[r2SCAN meta-GGA] ordered Hf0.5Zr0.5O2 (P-4m2), at 10 GPa (remark: doubtful: two programs disagree under PBEsol): directionally averaged lattice thermal conductivity κL at room temperature = 7.428 W m⁻¹ K⁻¹, basal-plane (⊥ c) lattice thermal conductivity at room temperature = 8.210 W m⁻¹ K⁻¹, average κL at room temperature (isotopically pure) = 7.448 W m⁻¹ K⁻¹
[PET-OMat-S (machine-learned potential)] w-BN (P63mc), -1.5% uniaxial strain along [11-20]: directionally averaged lattice thermal conductivity κL at room temperature = 670.8 W m⁻¹ K⁻¹, basal-plane (⊥ c) lattice thermal conductivity at room temperature = 692.0 W m⁻¹ K⁻¹, c-axis lattice thermal conductivity at room temperature = 628.4 W m⁻¹ K⁻¹, average κL at room temperature (isotopically pure) = 1246 W m⁻¹ K⁻¹; vs experiment: unstrained BN (P63/mmc): thermal conductivity 390 W/(m K) (polycrystal, in the basal plane, 295 K, steady state); unstrained BN (cubic, F-43m): thermal conductivity 740 W/(m K) (296 K); unstrained BN (hexagonal (α-BN), P63/mmc): thermal conductivity 2.9 W/(m K) (along c)
[PET-OMAD-S (machine-learned potential)] ordered CdTe0.5S0.5 (P-4m2): directionally averaged lattice thermal conductivity κL at room temperature = 4.470 W m⁻¹ K⁻¹, basal-plane (⊥ c) lattice thermal conductivity at room temperature = 4.887 W m⁻¹ K⁻¹, c-axis lattice thermal conductivity at room temperature = 3.635 W m⁻¹ K⁻¹, average κL at room temperature (isotopically pure) = 4.541 W m⁻¹ K⁻¹
[r2SCAN meta-GGA] ordered Sn0.5Ge0.5O2 (I-4m2), at 5 GPa (remark: doubtful: two programs disagree under PBEsol): directionally averaged lattice thermal conductivity κL at room temperature = 15.08 W m⁻¹ K⁻¹, c-axis lattice thermal conductivity at room temperature = 12.34 W m⁻¹ K⁻¹, average κL at room temperature (isotopically pure) = 15.32 W m⁻¹ K⁻¹
[PET-OMat-S (machine-learned potential)] double perovskite Ba2ScNbO6, at 8 GPa: directionally averaged lattice thermal conductivity κL at room temperature = 7.506 W m⁻¹ K⁻¹, average κL at room temperature (isotopically pure) = 7.528 W m⁻¹ K⁻¹
[PET-MAD-S 1.6 (machine-learned potential)] cubic HgTe (F-43m), -1% uniaxial strain along [110]: directionally averaged lattice thermal conductivity κL at room temperature = 1.325 W m⁻¹ K⁻¹, average κL at room temperature (isotopically pure) = 1.329 W m⁻¹ K⁻¹; vs experiment: HgTe (F-43m): thermal conductivity 2 W/(m K) (298 K, undoped)
[PET-OMAD-S (machine-learned potential)] Mg5CdO6 (P-3m1): directionally averaged lattice thermal conductivity κL at room temperature = 11.73 W m⁻¹ K⁻¹, basal-plane (⊥ c) lattice thermal conductivity at room temperature = 14.29 W m⁻¹ K⁻¹, c-axis lattice thermal conductivity at room temperature = 6.590 W m⁻¹ K⁻¹, average κL at room temperature (isotopically pure) = 12.34 W m⁻¹ K⁻¹
[PET-MAD-S 1.6 (machine-learned potential)] cubic ZnS: directionally averaged lattice thermal conductivity κL at room temperature = 44.78 W m⁻¹ K⁻¹, average κL at room temperature (isotopically pure) = 52.03 W m⁻¹ K⁻¹; vs experiment: thermal conductivity 26.6 W/(m K) (sphalerite)
[PET-OMAD-S (machine-learned potential)] CaCdF4 (P4/mmm): directionally averaged lattice thermal conductivity κL at room temperature = 3.570 W m⁻¹ K⁻¹, basal-plane (⊥ c) lattice thermal conductivity at room temperature = 3.716 W m⁻¹ K⁻¹, c-axis lattice thermal conductivity at room temperature = 3.277 W m⁻¹ K⁻¹, average κL at room temperature (isotopically pure) = 3.579 W m⁻¹ K⁻¹
[r2SCAN meta-GGA] Mg2ZnO3 (I4/mmm), at 4 GPa: directionally averaged lattice thermal conductivity κL at room temperature = 25.38 W m⁻¹ K⁻¹, basal-plane (⊥ c) lattice thermal conductivity at room temperature = 28.96 W m⁻¹ K⁻¹, average κL at room temperature (isotopically pure) = 26.41 W m⁻¹ K⁻¹
[r2SCAN meta-GGA] cubic AlSb: directionally averaged lattice thermal conductivity κL at room temperature = 62.27 W m⁻¹ K⁻¹, average κL at room temperature (isotopically pure) = 65.71 W m⁻¹ K⁻¹; vs experiment: thermal conductivity 60 W/(m K) (sphalerite, 300 K)
[PET-MAD-S 1.6 (machine-learned potential)] Al3BP4 (Amm2): directionally averaged lattice thermal conductivity κL at room temperature = 45.59 W m⁻¹ K⁻¹, average κL at room temperature (isotopically pure) = 45.74 W m⁻¹ K⁻¹
[PET-OMAD-S (machine-learned potential)] Al3PAsSb (Cm), at 1 GPa: directionally averaged lattice thermal conductivity κL at room temperature = 26.48 W m⁻¹ K⁻¹, average κL at room temperature (isotopically pure) = 26.82 W m⁻¹ K⁻¹
[DFT (PBEsol)] wurtzite GaN: directionally averaged lattice thermal conductivity κL at room temperature = 224.7 W m⁻¹ K⁻¹, basal-plane (⊥ c) lattice thermal conductivity at room temperature = 226.1 W m⁻¹ K⁻¹, c-axis lattice thermal conductivity at room temperature = 222.0 W m⁻¹ K⁻¹, average κL at room temperature (isotopically pure) = 304.1 W m⁻¹ K⁻¹; vs experiment: thermal conductivity 2 W/(cm K) (300 K), thermal conductivity 2 W/(cm K) (single crystal, 1e+18 carriers per cm³, in the basal plane, 298 K, n-type, laser flash), thermal conductivity 225 W/(m K) (wurtzite, along c, low defect density, natural isotopes)
[PET-OMat-S (machine-learned potential)] SrCaO2 (R-3m), -4.5% biaxial strain in the (11-20) plane: directionally averaged lattice thermal conductivity κL at room temperature = 9.249 W m⁻¹ K⁻¹, basal-plane (⊥ c) lattice thermal conductivity at room temperature = 9.325 W m⁻¹ K⁻¹, c-axis lattice thermal conductivity at room temperature = 9.098 W m⁻¹ K⁻¹, average κL at room temperature (isotopically pure) = 9.317 W m⁻¹ K⁻¹
[r2SCAN meta-GGA] YTeF (P-6m2) (remark: doubtful: two programs disagree under PBEsol): directionally averaged lattice thermal conductivity κL at room temperature = 4.845 W m⁻¹ K⁻¹, basal-plane (⊥ c) lattice thermal conductivity at room temperature = 4.337 W m⁻¹ K⁻¹, average κL at room temperature (isotopically pure) = 4.934 W m⁻¹ K⁻¹
[PET-OMat-S+D3(BJ) (machine-learned potential)] cubic SrCl2, -1.2% biaxial strain in the (111) plane: directionally averaged lattice thermal conductivity κL at room temperature = 2.866 W m⁻¹ K⁻¹, basal-plane (⊥ c) lattice thermal conductivity at room temperature = 2.916 W m⁻¹ K⁻¹, c-axis lattice thermal conductivity at room temperature = 2.765 W m⁻¹ K⁻¹, average κL at room temperature (isotopically pure) = 2.886 W m⁻¹ K⁻¹; vs experiment: unstrained SrCl2 (Fm-3m): thermal conductivity 2.3 W/(m K) (300 K), thermal conductivity 2.11 W/(m K) (ceramic, 300 K, hot-pressed, impure, corrected for 3 vol% TiO2 opacifier), thermal conductivity 2.2074 W/(m K) (ceramic, 299.01 K, 99% dense, hot pressed with 3 vol% TiO2, corrected for radiation and TiO2, radial heat flow)
[PET-OMat-S+D3(BJ) (machine-learned potential)] AlBNP (Pmc21), +1.5% biaxial strain in the (100) plane: directionally averaged lattice thermal conductivity κL at room temperature = 65.37 W m⁻¹ K⁻¹, average κL at room temperature (isotopically pure) = 66.19 W m⁻¹ K⁻¹
[r2SCAN meta-GGA] NaMgSb (F-43m): directionally averaged lattice thermal conductivity κL at room temperature = 5.108 W m⁻¹ K⁻¹, average κL at room temperature (isotopically pure) = 5.166 W m⁻¹ K⁻¹
[PET-OMAD-S (machine-learned potential)] chalcopyrite CdSiP2: directionally averaged lattice thermal conductivity κL at room temperature = 10.71 W m⁻¹ K⁻¹, basal-plane (⊥ c) lattice thermal conductivity at room temperature = 10.99 W m⁻¹ K⁻¹, c-axis lattice thermal conductivity at room temperature = 10.17 W m⁻¹ K⁻¹, average κL at room temperature (isotopically pure) = 11.02 W m⁻¹ K⁻¹; vs experiment: thermal conductivity 13.6 W/(m K) (295 K), thermal conductivity 13.6 W/(m K) (chalcopyrite, single crystal)
[PET-OMat-S (machine-learned potential)] ordered Mg0.25Zn0.75Se (P-43m): directionally averaged lattice thermal conductivity κL at room temperature = 10.91 W m⁻¹ K⁻¹, average κL at room temperature (isotopically pure) = 11.47 W m⁻¹ K⁻¹
[PET-OMat-S (machine-learned potential)] HfSnO4 (Cmmm): directionally averaged lattice thermal conductivity κL at room temperature = 25.60 W m⁻¹ K⁻¹, average κL at room temperature (isotopically pure) = 26.04 W m⁻¹ K⁻¹
[PET-OMat-S (machine-learned potential)] δ-TaNO: directionally averaged lattice thermal conductivity κL at room temperature = 11.28 W m⁻¹ K⁻¹, basal-plane (⊥ c) lattice thermal conductivity at room temperature = 13.99 W m⁻¹ K⁻¹, c-axis lattice thermal conductivity at room temperature = 5.839 W m⁻¹ K⁻¹, average κL at room temperature (isotopically pure) = 11.28 W m⁻¹ K⁻¹
[PET-OMat-S (machine-learned potential)] ordered In0.25Ga0.25Al0.5N (P-42m), at 10 GPa: directionally averaged lattice thermal conductivity κL at room temperature = 102.0 W m⁻¹ K⁻¹, basal-plane (⊥ c) lattice thermal conductivity at room temperature = 111.2 W m⁻¹ K⁻¹, c-axis lattice thermal conductivity at room temperature = 83.79 W m⁻¹ K⁻¹, average κL at room temperature (isotopically pure) = 105.0 W m⁻¹ K⁻¹